DFT results

According to HSE06, B2 Ca1 O6 Y1 (R3̄) has a mean atomic volume of 12.4 Å^3/atom. At the PBEsol+D3(BJ) level, Br5 I1 Li2 Te1 (Cm) shows a mean atomic volume of 26.3 Å^3/atom. At the PBEsol level, indium phosphate (InPO₄) (I4₁/amd) shows a mean atomic volume of 11.1 Å^3/atom. As measured, InPO4 (Cmcm) has a volume of 11.75 Å³/atom (diffraction). According to r2SCAN, scandium(III) telluride (Sc₂Te₃) (Immm) has a mean atomic volume of 30.8 Å^3/atom. Experimentally, Sc2Te3 (Fddd) has a volume of 29.41 Å³/atom (298 K, diffraction). According to r2SCAN+SOC, rock-salt indium nitride (ε_[110] = -1.5%, uniaxial) has a mean atomic volume of 12.5 Å^3/atom. In the lab, unstrained InN (P63mc) shows a volume of 15.39 Å³/atom (diffraction). At the rMS-RPBEl level, Al6 Hf2 Ti3 Zr1 (C2/m) shows a mean atomic volume of 17.7 Å^3/atom. At the PET-OMat-S (machine-learned potential) level, Ga1 Zn1 (R3̄m) shows a mean atomic volume of 17.2 Å^3/atom. According to r2SCAN+D3(BJ)-ATM+SOC, Br1 Cl4 Cs2 I1 S1 (I4mm) has a mean atomic volume of 32.0 Å^3/atom. At the PET-MAD-S 1.6 (machine-learned potential) level, Ta8AlGaGe2 (P422) shows a mean atomic volume of 16.7 Å^3/atom. According to r2SCAN+SOC, Ag1 V5 (Cmmm) has a mean atomic volume of 13.9 Å^3/atom. According to PET-OMat-S (machine-learned potential), Ge3 Hf1 O8 (P2/m) has a mean atomic volume of 10.5 Å^3/atom. At the HSE06 level, B1 Ga2 N5 Sc2 (Imm2) shows a mean atomic volume of 11.2 Å^3/atom.